Calculated properties

* In3Mo2S7 [P-6]: HSE06 calculated min. direct gap 1.92 eV, calculated energy gap including spin-orbit interaction 1.46 eV
* BaTl₂Te₂ [R3̄m, rhombohedral]: HSE06 calculated min. direct gap 2.15 eV, calculated energy gap including spin-orbit interaction 1.56 eV
* HgZn3O4 [Pmn21]: HSE06 calculated min. direct gap 1.27 eV, calculated energy gap including spin-orbit interaction 1.25 eV, D_calc 7.27 g/cm^3, energy above the lowest-energy combination of other phases 55 meV atom⁻¹
* orthorhombic copper germanate: r2SCAN+U calculated min. direct gap 2.79 eV [expt.: CuGeO3 (dehydrated dioptase type, R-3): band gap = 3.47 eV (powder, 300 K, UV-VIS reflectance)]
* InSb3O6 [P-1]: HSE06 calculated min. direct gap 3.41 eV, D_calc 4.75 g/cm^3
* Cd₃TeSe₂ [Imm2, orthorhombic]: HSE06 calculated min. direct gap 1.30 eV, calculated energy gap including spin-orbit interaction 1.13 eV, D_calc 5.56 g/cm^3, energy above the lowest-energy combination of other phases 10 meV atom⁻¹
* RuYCaSrO₆ [Pc, monoclinic]: HSE06 calculated min. direct gap 2.83 eV
* lanthanum scandate [P6₃/mmc, hexagonal]: HSE06 calculated min. direct gap 5.02 eV, calculated energy gap including spin-orbit interaction 4.91 eV, D_calc 5.14 g/cm^3, energy above the lowest-energy combination of other phases 87 meV atom⁻¹ [expt.: LaScO3 (Pnma): band gap = 6.0 eV (onset of optical conductivity); LaScO3 (perovskite, Pnma): density = 5.786 g/cm³ (from unit-cell volume)]
* M'-yttrium tantalate: HSE06 calculated min. direct gap 6.12 eV, calculated energy gap including spin-orbit interaction 5.69 eV [expt.: optical gap = 5.1 eV (at an unstated temperature, from absorption and luminescence, on a powder); YTaO4 (C2/c): optical gap = 5.0 eV (single crystal, absorption edge from Tauc plots of polarized transmittance)]
* zinc orthoborate [Pnnm, orthorhombic]: HSE06 calculated min. direct gap 4.72 eV, D_calc 4.96 g/cm^3, energy above the lowest-energy combination of other phases 76 meV atom⁻¹
* LiFeO2 [Fd-3m]: r2SCANh calculated min. direct gap 2.49 eV, D_calc 4.37 g/cm^3, energy above the lowest-energy combination of other phases 29 meV atom⁻¹ [expt.: LiFeO2 (cubic, Fm-3m): density = 4.368 g/cm³ (single crystal)]
* silicon nitride [C2/m, monoclinic]: HSE06 calculated min. direct gap 4.62 eV [expt.: Si3N4 (c (cubic), Fd-3m): band gap = 4.8 eV]
* MgRb₂S₃ [P1̄, triclinic]: HSE06 calculated min. direct gap 3.45 eV
* K₂Na₂Bi₂Si₂O₁₃C₂ [C2, monoclinic]: r2SCANh calculated min. direct gap 4.88 eV, D_calc 4.39 g/cm^3, energy above the lowest-energy combination of other phases 33 meV atom⁻¹
* BeZnMg₃Te₅ [P1, triclinic]: HSE06 calculated min. direct gap 3.19 eV
* ilmenite magnesium metastannate: HSE06 calculated min. direct gap 4.82 eV, D_calc 5.64 g/cm^3, energy above the lowest-energy combination of other phases 15 meV atom⁻¹